Calculated properties

Within r2SCAN+rVV10, tetragonal PtSe in P4_2/mmc, #131 is found to have a net magnetic moment of 0.00 μB per atom.
orthorhombic barium copper tin selenide in Ama2, #40 was studied in DFT-r2SCAN, where its density equals 5.43 g/cm³, its energy above competing phases equals -2 meV/atom and its cohesive energy equals 3.77 eV/atom. In the lab, BaCu2SnSe4 (Ama2) shows a density of 5.555 g/cm³ (orthorhombic, X-ray density).
Within r2SCAN+rVV10, against HSE06's band edges, Na_Hg in monoclinic Mg2HgSe3 in Cc, #9 is found to have a defect's acceptor level, above the valence-band top of 0.57 eV, a defect's deepest level, from the nearer band edge of 0.57 eV, a peak of the defect's emission of 1.09 eV and a defect's classical barrier to capture of 0.55 eV.
rhombohedral Ca3Ag2Cl8 in R-3m, #166 was studied in PBEsol ΔSCF, scaled to measurement (remark: in a strongly distorted host), where its energy of Ce³⁺'s lowest 4f-5d absorption equals 3.48 eV and its energy of Ce³⁺'s 5d-4f emission equals 3.21 eV.
F_i in orthorhombic La9Ni5O19 in Fmm2, #42 was studied in r2SCAN+U, where its volume that one added F atom takes up equals -3.6 Å³ and its change of the cell's net moment with one F atom added equals 0.54 μB.
Within DFT-r2SCAN, trigonal Ta2Al2C in P-3m1, #164 is found to have a formation energy of -0.36 eV per atom.
Within DFT-HSE06, orthorhombic LiMg14AlO16 in Pmmm, #47 is found to have a computed band gap of 6.41 eV.
The (103) surface of DyNb2Ga4 in I4/mmm was studied in DFT-r2SCAN, where its work function equals 3.81 eV.
8-MnP4 in C2/c was studied in DFT-r2SCAN, where its density equals 4.12 g/cm³, its energy above competing phases equals -65 meV/atom and its cohesive energy equals 3.70 eV/atom. When MnP4 (C2/c) is measured, the density is 4.082 g/cm³ (monoclinic 8-layer (8L), 298 K, X-ray density).
tetragonal TiMoAl6 in P4/mmm, #123 was studied in DFT-PBEsol, where its shear modulus equals 95 GPa and its Young's modulus equals 230 GPa.
tetragonal lanthanum iron oxyarsenide in P4/nmm, #129 was studied in DFT-r2SCAN, where its formation energy equals -2.01 eV per atom.
Within DFT-r2SCAN, tetragonal Y7RhPd40Sn8 in I4/mmm, #139 is found to have a computed band gap of 0.00 eV.